Calculated properties

When NbKS3 (Pm-3m, #221) is calculated with DFT-LDA, the mean atomic volume is 21.7 A^3/atom. When Ti2ZrCa3O9 (P-3m1, #164) is calculated with SevenNet-l3i5 (machine-learned potential), the mean atomic volume is 12.8 A^3/atom. When ZrBa2GeO6 (P4/mmm, #123) (ordered P4/mmm structure with 33% unlike-atom pairs) is calculated with HSE06 hybrid DFT, the mean atomic volume is 13.4 A^3/atom. We ran MACE-MPA-0 (machine-learned potential) on Cu4KS3 (P4/mmm, #123) ((001) plane strained biaxially by -1%) and found that its mean atomic volume is 17.7 A^3/atom. When Sn2CdMgCs4 (C2/m, #12) (ordered C2/m structure with 33% unlike-atom pairs) is calculated with r2SCAN meta-GGA, the mean atomic volume is 47.3 A^3/atom. We ran r2SCAN meta-GGA on Sn3AgAu3 (Cm, #8) ((100) plane strained biaxially by -0.5%) and found that its mean atomic volume is 22.1 A^3/atom. When MnCr3Se8 (R-3m, #166) is calculated with rev-vdW-DF2, the mean atomic volume is 20.5 A^3/atom. When Zn7S5SeTe (R3m) is calculated with PET-OMat-S (machine-learned potential), the mean atomic volume is 21.9 A^3/atom. We ran rVV10 on C8H10ClN3O (P-1, #2) (at p = 1 GPa) and found that its mean atomic volume is 9.4 A^3/atom. Experimentally, C8H10ClN3O (P-1) at ambient pressure has a volume of 10.06 Å³/atom (150 K, diffraction). We ran r2SCAN meta-GGA on InGaPAs (Cm) and found that its mean atomic volume is 24.2 A^3/atom. When ZnHgSe2 (Cm, #8) (uniaxial strain ε = +0.75% along [11-20]) is calculated with r2SCAN meta-GGA, the mean atomic volume is 26.1 A^3/atom. We ran r2SCAN meta-GGA on Ir2FeHf (P4/mmm, #123) (remark: doubtful: it relaxed to a cell whose proportions differ from the given one's by over 8%) and found that its mean atomic volume is 15.3 A^3/atom. We ran HSE06 hybrid DFT on Pb2InNbO6 (Fm-3m) and found that its mean atomic volume is 13.7 A^3/atom. We ran PET-MAD-S 1.6 (machine-learned potential) on scheelite-type BaMoO4 (I41/a) (+1.5% uniaxial strain along [100]) and found that its mean atomic volume is 16.8 A^3/atom. As measured, unstrained BaMoO4 (I41/a) has a volume of 16.67 Å³/atom (298 K, diffraction). When GaIn6As6Sb (R3m, #160) is calculated with PET-OMAD-S (machine-learned potential), the mean atomic volume is 28.4 A^3/atom. When PbNi7 (P-6m2, #187) is calculated with DFT (PBEsol), the mean atomic volume is 11.8 A^3/atom.